DFT results

Compound	Symmetry	Case	Theory	Remark	Result	experiment
YSc2InN4	Pmmm, #47	+3% (100) biaxial strain, out-of-plane dimension fixed	PBEsol	-	mean nearest-neighbour (NN) spacing 2.325 Å; shortest bond length from N to its first coordination sphere 2.309 Å; longest N bond length in the first coordination shell 2.406 Å	-
EuAu3	Fm-3m, #225	-	PBEsol	-	magnetic moment per atom 1.68 μB/atom	-
B2 cobalt aluminide	Pm-3m, #221	under 3 GPa pressure	PBE	without LO-TO splitting	highest phonon wavenumber at q = 0 (without LO–TO splitting) 337 cm⁻¹	-
Te3Cl2	P21/c	-	optB88-vdW	-	calculated min. direct gap 1.407 eV	band gap = 1.35 eV (single crystal, electrical conductivity vs temperature)
CdMgSSe	P3m1, #156	-	WC	-	volume per atom 25.4 Å³/atom	-
NbSiC2	P63mc, #186	-	PBEsol	-	volume per atom 12.1 Å³/atom	-
ZrRuSi2	Pmn21, #31	-	PBEsol	-	density of electronic states g(E) within roughly 0.2 eV on either side of the Fermi level 0.514 states/eV per atom	-
Sr2VCrO5	Ima2, #46	-	r²SCAN	-	magnetic moment per atom 0.56 μB/atom	-
rock-salt SnS	Fm-3m	on the lattice of SnSe	LDA	-	VRH shear modulus G 30.34 GPa; Young's modulus (Voigt–Reuss–Hill average) 73.52 GPa; c11 105.3 GPa; c12 11.07 GPa; c44 22.44 GPa; ν (Hill average) 0.211	unstrained SnS (Pnma): shear modulus = 23.11 GPa (polycrystal, 97% dense, ultrasonic speeds), Young's modulus = 39.6 GPa (ultrasonic pulse echo), Poisson's ratio = 0.37 (ultrasonic pulse echo)
Hf2SnGeO8	C2/m, #12	-	HSE06@PBE	-	calculated E_gap 3.22 eV	-
Mg5S4Se	I4/mmm, #139	-	PBE	-	mh* (harmonic average over directions) 0.477 m₀	-
lead dioxide	-	2D slab	PW91	-	mean 2D Young's modulus 75.48 N/m	-